With HSE, we obtain for monoclinic NaAg₂VS₃Se (No. 8) a V/N of 32.0 Å^3/atom.
With PBEsol+D3(BJ), we obtain for RbMgAuTe2 (I-4m2) a V/N of 28.3 Å^3/atom.
Calculations on monoclinic MgCdHg₄Zn₂Te₈ (No. 8) with r²SCAN yield a V/N of 33.5 Å^3/atom.
With HSE, we obtain for orthorhombic CsPbBr₃ (No. 63) ([100] axis strained uniaxially by +2%) a V/N of 40.2 Å^3/atom. In the lab, unstrained CsPbBr3 (Pnma) shows a volume of 39.83 Å³/atom (diffraction).
Calculations on trigonal Ag₈CuSb₃ (No. 156) with HSE yield a V/N of 20.0 Å^3/atom.
Calculations on cubic Ta₇Ir (No. 200) with SevenNet-0 (machine-learned potential) yield a V/N of 18.1 Å^3/atom.
With LDA, we obtain for rocksalt GaTe ([110] axis strained uniaxially by +1%) a V/N of 24.5 Å^3/atom. In experiments on unstrained GaTe (C2/m), the volume is 29.94 Å³/atom (diffraction).
Calculations on tetragonal MgPb₄S₃Se₂ (No. 139) with r²SCAN yield a V/N of 26.6 Å^3/atom.
With r2SCAN+SOC, we obtain for vacancy-ordered double perovskite Cs₂HfBr₆ (No. 225) a V/N of 36.7 Å^3/atom.
With GGA-PBEsol, we obtain for alpha′-Ag₃In (No. 221) a V/N of 17.7 Å^3/atom. Experimentally, Ag3In (Pm-3m) has a volume of 17.79 Å³/atom (diffraction).
With GGA-PBEsol, we obtain for orthorhombic Nb₄Mo₂Si₃Ge (No. 74) a V/N of 15.3 Å^3/atom.
Calculations on tetragonal MnCo₄In₅ (No. 123) with PET-OMat-S (machine-learned potential) yield a V/N of 15.7 Å^3/atom.